We ran optB88-vdW on a neutral $\mathrm{V_{C}}$ center in CGe$_{3}$Si$_{4}$ (space group P$\bar{4}$3m) (supercell size: 32 atoms) and found that its average DOS within approximately ±0.4 eV of the Fermi level is 0.223 states/eV per atom.

We ran rigid-ion Morse (force field) on the (110) surface of rock-salt SrO (space group Fm-3m) (9.1 Å film) and found that its surface formation energy is 1.09 J m⁻².

We ran DFT-PBEsol on BeZnCdTe3 (space group Cc) and found that its computed E$_{g}$ is 1.54 eV.

We ran DFT-PBEsol on a $\mathrm{B_{Si}}$ center (site 2 of 2) in 4H-CSi (1 of 16 replaced) and found that its ΔE$_{sub}$ is 2.43 eV.

We ran DFT-PBEsol on GeMnPd (space group P$\bar{6}$2m) and found that its average DOS within approximately ±0.2 eV of the Fermi level is 0.359 states/eV per atom, its spin polarization near the Fermi level is -29.08 % and its maximum spin magnetic moment on a single atom is 3.325 Bohr magnetons.

We ran optB88-vdW on a neutral $\mathrm{Si_{C}}$ center in CGeSi$_{2}$ (space group Cm) (32-atom supercell, +2% in-plane biaxial strain, (10$\bar{1}$0)-oriented in the ordered crystal's frame, pure-element reservoirs) (remark: doubtful: it includes the strain energy of another functional's geometry) and found that its ΔE$_{f}$ is -1.12 eV.

We ran SevenNet-0 (machine-learned potential) on In$_{16}$S$_{7}$Se$_{5}$ (space group Pm) (remark: doubtful: it relaxed to a cell whose proportions differ from the given one's by over 8%) and found that its E$_{form}$ is -0.44 eV/atom.

We ran DFT-PBEsol on Co$_{4}$Fe$_{3}$Ni (space group Amm2) and found that its average DOS within approximately ±0.4 eV of the Fermi level is 1.202 states/eV per atom, its spin polarization near the Fermi level is -34.86 %, its maximum spin magnetic moment on a single atom is 2.442 Bohr magnetons and its mixing enthalpy with respect to Amm2 Fe$_{3}$Co$_{5}$ and Amm2 Fe$_{3}$Ni$_{5}$ is -5.350 meV atom⁻¹.

We ran DFT (r2SCAN) on fcc Ir (space group Fm-3m) and found that its average DOS within approximately ±0.4 eV of the Fermi level is 0.947 states/eV per atom.

We ran revPBE+D3(BJ) on the (11-20) surface of LiCuS (space group P63/mmc) (9.7 Å film) (remark: doubtful: it includes the strain energy of another functional's geometry) and found that its surface formation energy is 1.06 J m⁻².

We ran DFT (LDA) on a neutral $\mathrm{V_{Ge}}$ center (site 3 of 4) in Ge$_{4}$STe$_{3}$ (space group Pm) (pure-element reservoirs, 32-atom supercell) (remark: doubtful: it includes the strain energy of another functional's geometry) and found that its ΔE$_{f}$ is 0.96 eV.

We ran PBE+D3(BJ) on Ga2TeSe (space group R3m) (under -0.5% of biaxial strain in the (0001) plane (on the ordered crystal's own axes)) and found that its length of lattice vector a is 3.919 Å and its lattice parameter c is 24.38 Å.

When the (111) face of diamond (C) (16.4 Å layer with hydrogen surface passivation) is calculated with PBE+D2, the electron affinity χ is 0.81 eV.

When Mo$_{2}$TaW(010) (space group Cmm2) (9.1 Å thick) is calculated with DFT-PBE, the surface formation energy is 2.82 J m⁻².

We ran DFT (r2SCAN) on the (101) surface of KFe2As2 (space group I4/mmm) (3.6 Å film) and found that its computed E$_{g}$ is 0.00 eV. Experimentally, bulk KFe2As2 (I4/mmm) has a band gap of 0 eV (a metal, no gap).

When 9R-SZn(11$\bar{2}$0) (3.8 Å thick) is calculated with DFT (LDA), the surface formation energy is 0.54 J m⁻².

We ran PBE0@PBE on a 2D slab of BiBr$_{2}$Cl$_{2}$Li (space group Cmmm) (3-layer slab) and found that its computed E$_{g}$ is 4.20 eV.

When the (110) surface of diamond-cubic Ge (space group Fd-3m) (10.2 Å film, hydrogen-capped) is calculated with DFT (r2SCAN), the electron affinity χ is 3.69 eV.

When a 2D slab of BiMnSbTe$_{4}$ (space group R3m) (1 ML) is calculated with PBE+D3(BJ), the computed E$_{g}$ is 0.42 eV.

We ran DFT-PBE on Al$_{7}$As$_{3}$P$_{3}$Sb (space group P1) (remark: doubtful) and found that its m$_{e}$* is 0.33 m_e.

When Cl$_{6}$CsRbSr$_{2}$ (space group Amm2) is calculated with PET-MAD-S 1.6 (machine-learned potential), the Voigt–Reuss–Hill shear modulus is 8.79 GPa, the Hill-averaged Young's modulus is 22.92 GPa, the frequency of the highest optical mode at Γ in the computed cell is 230.7 1/cm, the Poisson's ratio ν$_{H}$ in the Hill approximation is 0.304, the polycrystalline longitudinal sound velocity is 3.219 km s⁻¹ and the aggregate shear-wave velocity V$_{S}$ is 1.708 km s⁻¹.

When the (10-10) surface of MnSe (space group P63/mmc) (6.5 Å film) is calculated with DFT (LDA) (remark: not the ground state), the work function φ is 4.98 eV.

When a sheet of Ge4Te3SSe4 is calculated with DFT-PBE (remark: doubtful), the work function φ is 5.23 eV.

When AlO$_{4}$Ta(110) (space group I4$_{1}$md) (4.6 Å thick) is calculated with DFT-PBE, the electron affinity χ is 4.10 eV.

When a neutral $\mathrm{H_{i}}$ center in GeSi (space group P2$_{1}$) (supercell size: 32 atoms) is calculated with DFT (r2SCAN) (remark: doubtful), the total spin moment per cell is 0.126 Bohr magnetons and the maximum spin magnetic moment on a single atom is 0.005 Bohr magnetons.

When LaNi$_{2}$SiSn (space group I4mm) is calculated with DFT-PBE, the average DOS within approximately ±0.2 eV of the Fermi level is 0.778 states/eV per atom.

When rhombohedral Bi(11$\bar{2}$0) (space group R$\bar{3}$m) (9.2 Å thick) is calculated with DFT-PBEsol, the work function φ is 3.93 eV. In experiments on Bi (R-3m), the work function is 4.22 eV (relatively uncertain, photoemission).

When a 2D slab of 2H-S$_{2}$Ta (2-layer slab) is calculated with rVV10, the work function φ is 6.08 eV. Measurements on S2Ta (P63/mmc) find a work function of 5.6 eV.

When Bi substituting for Si in Hf2CSi (space group Pmn21) (1 in 8) is calculated with optB88-vdW, the average DOS within approximately ±0.4 eV of the Fermi level is 0.468 states/eV per atom.

We ran DFT-PBEsol on face-centered cubic Al and found that its average DOS within approximately ±0.4 eV of the Fermi level is 0.391 states/eV per atom.

When Nb substituting for Mo (next to 6 Te) in Mo2STe3 (space group P-3m1) (1 in 12) is calculated with DFT (LDA) (remark: doubtful: it includes the strain energy of another functional's geometry), the ΔE$_{sub}$ is -0.54 eV.

We ran HSE06@PBE on a 2D slab of MoS$_{3}$Se$_{3}$W$_{2}$ (space group Cm) (2-layer slab) (remark: doubtful) and found that its electron affinity χ is 3.82 eV.